formula  space group  system  theory  remark  top optical phonon [cm⁻¹]  experiment
SnNiO3  R-3  uniaxial [11-20] strain of -2.25%  B3LYP  without LO-TO splitting  635  -
Mo4Ru2Nb3  P-3m1  -  MACE-MPA-0 (machine-learned potential)  without LO-TO splitting  214  -
ZnTe  P42/mnm  -  DFT (PBEsol)  without LO-TO splitting  198  ZnTe (zinc blende, F-43m): highest zone-centre phonon 177 cm⁻¹ (single crystal, 300 K, off-resonance Raman)
AgCu2SbS4  I-42m  -  SevenNet-l3i5 (machine-learned potential)  without LO-TO splitting  318  -
ordered GaSbSe0.5S0.5Te2  P2/m  -  rVV10  without LO-TO splitting  194  -
Al2LaSi2  P-3m1  (0001) biaxial strain, ε∥ = +3%, ε⊥ = 0  HSE06 hybrid DFT  without LO-TO splitting  338  -
CdAs2  I4122  uniaxial [001] strain of -1.6%  r2SCAN meta-GGA  without LO-TO splitting  256  -
Sn7C  P-43m  -  DFT (PBEsol)  without LO-TO splitting  432  -
FeLaGe3  I4mm  -  HSE06 hybrid DFT  without LO-TO splitting  312  -
ordered Zn0.5Cd0.25Hg0.25S0.75Se0.25  Pm  -1.2% (001) biaxial strain  HSE06 hybrid DFT  without LO-TO splitting  316  -
RuRhPbO6  P312  at 8 GPa  PET-OMat-S (machine-learned potential)  without LO-TO splitting  602  -
CO  Pnma  -  HSE06+D3  without LO-TO splitting  2235  CO (P213): highest zone-centre phonon 2139 cm⁻¹ (Raman scattering)
1T-PtTe2  -  -  vdW-DF-C09  without LO-TO splitting  166  -
P-AlTi3C  -  +2.25% uniaxial deformation along [110], cell otherwise fixed  SevenNet-l3i5 (machine-learned potential)  without LO-TO splitting  585  -
Zn2CdCu3Te6  P3m1  -  DFT (PBEsol)  without LO-TO splitting  195  -
ordered Hg0.25Zn0.75S0.25Se0.75  Cm  -  HSE06 hybrid DFT  without LO-TO splitting  291  -
VTi3Zr2O2  Imm2  uniaxial [010] strain of -3.6%  HSE06 hybrid DFT  without LO-TO splitting  566  -
Li2Ba2SbBi  P-6m2  -  SevenNet-l3i5 (machine-learned potential)  without LO-TO splitting  277  -
rock-salt InP  Fm-3m  uniaxial [111] strain of -1.5%  DFT-LDA  without LO-TO splitting  182  unstrained InP (zinc blende (B3), F-43m): highest zone-centre phonon 306.9 cm⁻¹ (confocal micro-Raman)
ordered AlP0.8As0.2  I-4m2  -  r2SCAN meta-GGA  without LO-TO splitting  479  -
Ge2Sb2Se5  R3m  -  rev-vdW-DF2  without LO-TO splitting  210  -
Pd2Co3La  Cmmm  uniaxial [010] strain of -3%  HSE06 hybrid DFT  doubtful: the cells may be in different spin or electronic states, so their differences needn't come from the stated change; without LO-TO splitting  303  -
InSc8  I4/mmm  -  DFT (PBEsol)  without LO-TO splitting  211  -
GaBiO3  Cm  -  r2SCAN meta-GGA  without LO-TO splitting  651  -
ZnAuBa4  P4/mmm  with the lattice vectors of Ba4CuZn  HSE06 hybrid DFT  without LO-TO splitting  103  -
TiHfS4  P-6m2  -  r2SCAN+D3(BJ)  without LO-TO splitting  390  -
La3As2O  Immm  -  DFT (PBEsol)  without LO-TO splitting  216  -
AcF2I  P-3m1  -2.4% uniaxial deformation along [1-100], cell otherwise fixed  rVV10  without LO-TO splitting  347  -
Rh3TiSc2  P4/mmm  -  DFT (PBEsol)  without LO-TO splitting  295  -
ZnRh2Si2  P4/mbm  -  SevenNet-0 (machine-learned potential)  without LO-TO splitting  373  -
PbCo2Mn  Fm-3m  -  r2SCAN meta-GGA  without LO-TO splitting  221  -
Mo2TaN  C2/m  -  rev-vdW-DF2  without LO-TO splitting  653  -